compound; space group; method; result; expt.
V₅B₂Si; I4/mcm; MACE-MPA-0 (machine-learned potential); volume 11.4 Å³/atom; volume = 11.38 Å³/atom (diffraction)
barium hexafluoroplumbate(IV); R3̄m; WC; bulk modulus 55 GPa; -